r2SCAN+rVV10 run on scheelite HfGeO4 finished: shear modulus = 106 GPa, Young's modulus (Y) = 278 GPa
DFT-r2SCAN run on Cd4ZnTe5 (I-4) finished: mass density = 5.68 g/cc, energy relative to competing phases = 3 meV atom⁻¹, cohesive energy (E_coh) = 2.28 eV atom⁻¹
DFT-r2SCAN run on half-Heusler LiMgSb finished: mass density = 3.48 g/cc, energy relative to competing phases = -85 meV atom⁻¹, cohesive energy (E_coh) = 2.65 eV atom⁻¹
DFT-r2SCAN run on K2Cd(CO3)2 (R-3m, rhombohedral) finished: calculated minimum direct band gap = 3.32 eV
DFT-r2SCAN run on Sc2OsZn (Fm-3m, cubic) finished: rms electron velocity at the Fermi level = 5.46 10⁵ m/s, plasma energy along the a direction = 4.55 eV, b-axis plasma frequency = 4.55 eV, ω_p,c = 4.55 eV
DFT-r2SCAN run on MgInF5 (C2/c, monoclinic) finished: enthalpy of formation = -3.23 eV atom⁻¹
Boltzmann equation in r2SCAN run on trirutile ZnSb2O6 finished: fraction of the phonon thermal conductivity carried by interband tunneling at 300 K (r2SCAN BTE) = 1.88 %, r2SCAN Boltzmann-transport lattice thermal conductivity anisotropy (highest/lowest direction) at 300 K = 1.05, smallest principal value of the lattice thermal conductivity tensor at 300 K from the Boltzmann transport equation with r²SCAN = 18.97 W/m·K, average phonon linewidth-to-frequency ratio at 300 K from the Boltzmann transport equation with r2SCAN = 1.05 %, r2SCAN BTE lattice thermal conductivity at 300 K, averaged over x, y and z = 19.25 W/m·K, r²SCAN κ_l,avg at T = 300 K and grain size d = 50 nm = 8.6 W/m·K
r2SCAN+rVV10 run on K2S2O6 (P321, trigonal) finished: mean atomic volume = 16.6 Å³/atom [measured: volume 17.40 Å³/atom (diffraction)]